Calculations on KTlS [P2$_1$/m] with GGA-PBEsol yield a lowest ω$_{opt}$(Γ) (< 0 if imaginary) of 46.03 cm-1.
Calculations on Au$_5$Sn [C2/m] with GGA-PBEsol yield a V/N of 18 Å3/atom. As measured, Au5Sn (R32) has a volume of 17.88 Å³/atom (diffraction).
Calculations on a (110)-oriented Sc$_5$Co$_4$Pd surface [P4/mmm] (6.5 Å film) with r²SCAN+rVV10 yield a work function Φ of 4.0 eV.
With HSE, we obtain for a (11$\bar{2}$0)-oriented BaSr$_2$Cu surface [R$\bar{3}$m] (6.5 Å film) an average DOS within approximately ±0.2 eV of the Fermi level of 1.128 states/eV per atom.
Calculations on a 2D slab of VTe$_2$H [R3m] (1 layer) with HSE06+D3 yield a calculated energy band gap of 1.5 eV.
Calculations on Hf$_6$CN [P312] with RPA@r²SCAN yield a formation energy of -0.7 eV/atom.
Calculations on Ag$_2$Cu$_7$ [I4/mmm] with MEAM (force field) (remark: doubtful: it relaxed to a cell whose proportions differ from the given one's by over 8%) yield a VRH shear modulus G of 51.39 GPa, an aggregate Young's modulus Y (VRH) of 136.8 GPa, a C11 of 220.7 GPa, a C12 of 79.87 GPa, a C13 of 114.9 GPa and a C33 of 159.6 GPa.
Calculations on the point defect Al$_{\mathrm{B}}$ in BSi$_2$P [I$\bar{4}$2d] (1 in 10) with vdW-DF3-opt1 yield a calculated width of the largest electronic gap close to E$_F$ of 0.334 eV and a calculated energy gap between occupied and unoccupied states of 0.334 eV.
With HSE, we obtain for a (010)-oriented Ir$_5$RhAl$_6$ surface [Cmmm] (19.0 Å film) a calculated energy band gap of 0.0 eV.
Calculations on a (110)-oriented low-cristobalite AlPO$_4$ surface [C222$_1$] (5.1 Å film) with r²SCAN yield an E$_{vac}$ − E$_{CBM}$ of 2.2 eV.
With TM, we obtain for the point defect W$_{\mathrm{In}}$ in cubic InN (1 in 27) (remark: doubtful: it includes the strain energy of another functional's geometry) a substitution energy E$_{sub}$ of 0.4 eV.
Calculations on a (11$\bar{2}$0)-oriented Ni$_3$Fe surface [R$\bar{3}$m] (3.7 Å film) with HSE12s (remark: doubtful: it includes the strain energy of another functional's geometry) yield a surface energy σ of 1.3 J m-2.
With r²SCAN+D3(BJ), we obtain for the point defect Ga$_{\mathrm{Ge}}$ in KGeCl$_3$ [P2$_1$/m] (1 in 6) (remark: doubtful: it includes the strain energy of another functional's geometry) a substitution energy E$_{sub}$ of 0.1 eV.
With HSE, we obtain for the neutral point defect Ge$_{\mathrm{i}}$ in BaPd$_6$Ge$_4$ [P$\bar{6}$m2] (33-atom cell, from the pure elements) (remark: doubtful: it includes the strain energy of another functional's geometry) an E$_f$ of 2.5 eV.
Calculations on ScV2 [I4/mmm] with r²SCAN yield an average DOS within approximately ±0.2 eV of the Fermi level of 0.853 states/eV per atom and a mean Fermi speed of 3.010 10⁵ m/s.
Calculations on the (11-20) surface of Ag3Cu2Al3 [R3m] (5.7 Å film) with HSE yield an average DOS within approximately ±0.2 eV of the Fermi level of 0.270 states/eV per atom.